{"formula": "ZnSn2PbS4", "sg": "Cm, #8", "case": "ε_biax = +1.5% in the (100) plane", "xc": "DFT-r2SCAN", "lowest zone-center optical phonon frequency (negative if imaginary) [cm-1]": 43.46, "orientationally averaged electronic relative permittivity εr,∞": 8.670, "direction-averaged n(0)": 2.945}
{"formula": "B4 zinc(II) oxide", "case": "(10-10)-plane biaxial strain: -2.25%, cell clamped out of plane", "xc": "DFT-HSE06", "computed energy gap [eV]": 2.60, "lab value": "unstrained ZnO (P63mc): band gap = 3.2 eV (bulk)"}
{"formula": "Na2InGaH4", "sg": "Amm2", "xc": "r²SCAN+D4", "remark": "doubtful: it includes the strain energy of another functional's geometry", "heat of formation [eV atom⁻¹]": -0.16}
{"formula": "Ru3Ir", "sg": "P6_3/mmc, #194", "xc": "PBEsol+DMFT", "largest persistent d-electron local moment in the paramagnet [μ_B]": 0.094, "highest instantaneous on-site magnetic moment of the d electrons [μ_B]": 1.579, "quasiparticle mass enhancement": 1.149}
{"formula": "GeCd2Zn3O6", "sg": "R3, #146", "xc": "DFT-r2SCAN", "computed energy gap [eV]": 1.89}
{"formula": "wurtzite magnesium telluride", "xc": "DFT-r2SCAN", "lattice parameter along the a axis [angstrom]": 4.573, "c-axis lattice parameter [angstrom]": 7.451, "density [g/cm^3]": 3.739, "average distance from each atom to its closest neighbor [angstrom]": 2.797, "shortest Te–neighbor distance in the first coordination shell [angstrom]": 2.797, "distance from tellurium to the furthest atom in its first coordination sphere [angstrom]": 2.803, "lab value": "a = 4.54, c = 7.395 Å, density = 3.86 g/cm³ (wurtzite, calculated (X-ray) density)"}
{"formula": "Zn5Mg3S7Se", "sg": "P3m1, #156", "xc": "DD-r²SCANH", "computed energy gap [eV]": 3.65}
{"formula": "Ga5Sc4Si3", "sg": "Cm, #8", "xc": "DFT (LDA)", "heat of formation [eV atom⁻¹]": -0.51}